Crystal & Symmetry & System & Method & Calculated band gap [eV] & measured \\
\hline
tetragonal NbO$_2$F & P4/mmm & - & GW (G0W0@PBE) & 2.10 & NbO2F (alloy, Pm-3m): band gap = 3.29 eV (UV-vis diffuse reflectance) \\
CdSiSeTe$_2$ & - & 2D slab & rSCAN & 0.00 & - \\
SnS$_2$ & - & 2D slab & hybrid DFT (HSE06) & 2.40 & - \\
tetragonal Al$_2$Co$_4$WTi & P4/mmm & superlattice period 1 + 1 & DFT (PBE) & 0.00 & - \\